{"formula": "alpha-ferric oxide", "case": "spin-unpolarized", "xc": "GGA-PBEsol", "cell volume per atom [A^3/atom]": 8.4, "experiment": "Fe2O3 (R-3c): volume = 10.09 Å³/atom (diffraction)"}
{"formula": "Cd5HgTe6", "sg": "No. 156", "xc": "LAK", "me* [m0]": 0.08}